Simulation summary

When In2Ga2AlAs5 in Imm2 (constrained to the In2Ga2AlSb5 lattice) is calculated with PET-OMAD-S (machine-learned potential) (remark: without LO-TO splitting), the highest phonon wavenumber at q = 0 (without LO–TO splitting) is 266 cm^-1.

We ran r²SCAN on CdZn3Se2Te2 in Pm (remark: without LO-TO splitting) and found that its highest phonon wavenumber at q = 0 (without LO–TO splitting) is 208 cm^-1.

We ran PBEsol on Cs2O8IBr in I-4m2 (biaxially strained by +1.5% in the (001) plane) (remark: without LO-TO splitting) and found that its highest phonon wavenumber at q = 0 (without LO–TO splitting) is 866 cm^-1.

We ran BLYP+D3(BJ)-ATM on Sr2PtH4 in I4/mmm (remark: without LO-TO splitting) and found that its highest phonon wavenumber at q = 0 (without LO–TO splitting) is 2023 cm^-1.

We ran PBEsol on ScZnGaGe in Pmmm (remark: without LO-TO splitting) and found that its highest phonon wavenumber at q = 0 (without LO–TO splitting) is 270 cm^-1.

We ran rev-vdW-DF2 on orthorhombic silicon diselenide (2 GPa) (remark: without LO-TO splitting) and found that its highest phonon wavenumber at q = 0 (without LO–TO splitting) is 488 cm^-1. When SiSe2 (bulk chain structure of edge-sharing tetrahedra, Ibam) at ambient pressure is measured, the highest zone-centre phonon is 515 cm⁻¹ (Raman).

We ran PET-MAD-S 1.6+D3(BJ) (machine-learned potential) on HfTi3Sn2C6 in P3m1 (remark: without LO-TO splitting) and found that its highest phonon wavenumber at q = 0 (without LO–TO splitting) is 730 cm^-1.

We ran r²SCAN on In2AlAs2Sb in I-4m2 (at 6 GPa) (remark: without LO-TO splitting) and found that its highest phonon wavenumber at q = 0 (without LO–TO splitting) is 361 cm^-1.

When Mg3HgTe4 in Pm is calculated with SevenNet-l3i5 (machine-learned potential) (remark: without LO-TO splitting), the highest phonon wavenumber at q = 0 (without LO–TO splitting) is 222 cm^-1.

When Ti2Cd in I4/mmm (constrained to the Ti2Zn lattice) is calculated with r²SCAN (remark: without LO-TO splitting), the highest phonon wavenumber at q = 0 (without LO–TO splitting) is 331 cm^-1.

We ran r²SCAN on Ga4AlP3As2 in R3m (biaxially strained by +1.5% in the (10-10) plane) (remark: without LO-TO splitting) and found that its highest phonon wavenumber at q = 0 (without LO–TO splitting) is 418 cm^-1.

We ran r2SCAN+D3(BJ) on hexagonal Sb2Te in P-3m1 (+1.5% biaxial strain in the (10-10) plane) (remark: without LO-TO splitting) and found that its highest phonon wavenumber at q = 0 (without LO–TO splitting) is 176 cm^-1. Measurements on Sb2Te (P-3m1) find a highest zone-centre phonon of 162 cm⁻¹ (film, Raman at room temperature).

When AgCoSe2 in I-42d is calculated with MACE-MPA-0 (machine-learned potential) (remark: without LO-TO splitting), the highest phonon wavenumber at q = 0 (without LO–TO splitting) is 234 cm^-1.

We ran MACE-MPA-0 (machine-learned potential) on PdInSb in P4/nmm (remark: without LO-TO splitting) and found that its highest phonon wavenumber at q = 0 (without LO–TO splitting) is 131 cm^-1.

We ran rVV10 on zirconium triselenide (ZrSe3) in P21/m (biaxially strained by +1.5% in the (001) plane) (remark: without LO-TO splitting) and found that its highest phonon wavenumber at q = 0 (without LO–TO splitting) is 275 cm^-1. Experimentally, unstrained ZrSe3 (monoclinic quasi-1D ZrSe3, P21/m) has a highest zone-centre phonon of 302 cm⁻¹ (300 K, Raman scattering).

We ran r²SCAN on Bi2In2S5O in P1 (biaxially strained by -1.5% in the (010) plane) (remark: without LO-TO splitting) and found that its highest phonon wavenumber at q = 0 (without LO–TO splitting) is 474 cm^-1.